Calculated properties

PET-OMat-S (machine-learned potential) gives Zr3Ti3Si2P (P-62m) a C44 of 102.3 GPa, a ν (Hill average) of 0.250, a longitudinal wave velocity of the polycrystalline aggregate of 6.778 km s⁻¹, a v_t (polycrystal) of 3.912 km s⁻¹ and an elastic Debye temperature θ_D of 500.9 K. PET-MAD-S 1.6 (machine-learned potential) gives RbNa2BN2 (I4/mmm) a C44 of 10.59 GPa, a ν (Hill average) of 0.315, a longitudinal wave velocity of the polycrystalline aggregate of 4.822 km s⁻¹, a v_t (polycrystal) of 2.504 km s⁻¹ and an elastic Debye temperature θ_D of 333.9 K. MACE-MPA-0 (machine-learned potential) predicts that Ti3Cu4Ga2 (P-62m) has a C44 of 70.50 GPa, a ν (Hill average) of 0.321, a longitudinal wave velocity of the polycrystalline aggregate of 5.433 km s⁻¹, a v_t (polycrystal) of 2.791 km s⁻¹ and an elastic Debye temperature θ_D of 381.1 K. PET-OMat-S (machine-learned potential) gives Al2CS (I-42d) a C44 of 95.70 GPa, a ν (Hill average) of 0.246, a longitudinal wave velocity of the polycrystalline aggregate of 8.768 km s⁻¹, a v_t (polycrystal) of 5.089 km s⁻¹ and an elastic Debye temperature θ_D of 674.6 K. rVV10 predicts that In3GaSe4 (R3m) has a C44 of 9.45 GPa and a ν (Hill average) of 0.284. DFT-PBEsol gives RbGaGeCl6 (P312) a C44 of 6.60 GPa, a max. Γ phonon freq. (computed cell) of 270.0 cm^-1, a ν (Hill average) of 0.363, a longitudinal wave velocity of the polycrystalline aggregate of 2.924 km s⁻¹, a v_t (polycrystal) of 1.354 km s⁻¹ and an elastic Debye temperature θ_D of 146.4 K. SG4 predicts that ScInS2 (R3m) has a C44 of 25.12 GPa, a ν (Hill average) of 0.255, a longitudinal wave velocity of the polycrystalline aggregate of 4.617 km s⁻¹, a v_t (polycrystal) of 2.647 km s⁻¹ and an elastic Debye temperature θ_D of 315.6 K. PET-OMat-S (machine-learned potential) predicts that WCuIrRh (I-4m2) has a C44 of 147.6 GPa, a ν (Hill average) of 0.309, a longitudinal wave velocity of the polycrystalline aggregate of 5.147 km s⁻¹, a v_t (polycrystal) of 2.707 km s⁻¹ and an elastic Debye temperature θ_D of 373.1 K. MACE-MPA-0 (machine-learned potential) gives Sb2ScAlO6 (R3m) a C44 of 23.78 GPa, a max. Γ phonon freq. (computed cell) of 701.6 cm^-1, a ΔH_mix relative to SbAlO3 (R3m) and SbScO3 (R3m) of 5.223 meV atom⁻¹, a ν (Hill average) of 0.323, a longitudinal wave velocity of the polycrystalline aggregate of 5.320 km s⁻¹ and a v_t (polycrystal) of 2.718 km s⁻¹. PET-OMAD-S (machine-learned potential) predicts that EuGe2-type BaSi2 has a C44 of 49.39 GPa, a ν (Hill average) of 0.234, a longitudinal wave velocity of the polycrystalline aggregate of 4.713 km s⁻¹, a v_t (polycrystal) of 2.776 km s⁻¹ and an elastic Debye temperature θ_D of 315.0 K. When BaSi2 (Pnma) is measured, the longitudinal speed of sound is 4.1 km/s (measured sound velocity) and the Debye temperature is 260 K. DFT-PBEsol gives Mn2FeZn (F-43m) (remark: doubtful) a C44 of 123.6 GPa, a highest spin magnetic moment among all atomic sites of 2.511 μB and a ν (Hill average) of 0.338. PET-OMAD-S (machine-learned potential) predicts that TiRhAl2 (P-6m2) has a C44 of 97.80 GPa, a ν (Hill average) of 0.248, a longitudinal wave velocity of the polycrystalline aggregate of 6.267 km s⁻¹, a v_t (polycrystal) of 3.628 km s⁻¹ and an elastic Debye temperature θ_D of 487.1 K. SevenNet-0 (machine-learned potential) gives KLiPdF6 (P312) a C44 of 14.08 GPa, a ν (Hill average) of 0.308, a longitudinal wave velocity of the polycrystalline aggregate of 3.695 km s⁻¹, a v_t (polycrystal) of 1.946 km s⁻¹ and an elastic Debye temperature θ_D of 258.5 K. PET-OMAD-S+D3(BJ) (machine-learned potential) predicts that AlB2N2P (I-4m2) has a C44 of 192.1 GPa, a ν (Hill average) of 0.193, a H_V (empirical estimate) of 24.45 GPa, a longitudinal wave velocity of the polycrystalline aggregate of 11.46 km s⁻¹, a v_t (polycrystal) of 7.066 km s⁻¹ and an elastic Debye temperature θ_D of 1108 K. DFT-PBEsol predicts that TiRuAl2 (F-43m) has a C44 of 120.1 GPa and a ν (Hill average) of 0.352. PET-OMAD-S (machine-learned potential) gives Hg3Zn3Se5Te (P3m1) a C44 of 15.92 GPa, a ν (Hill average) of 0.348, a longitudinal wave velocity of the polycrystalline aggregate of 3.326 km s⁻¹, a v_t (polycrystal) of 1.604 km s⁻¹ and an elastic Debye temperature θ_D of 180.2 K.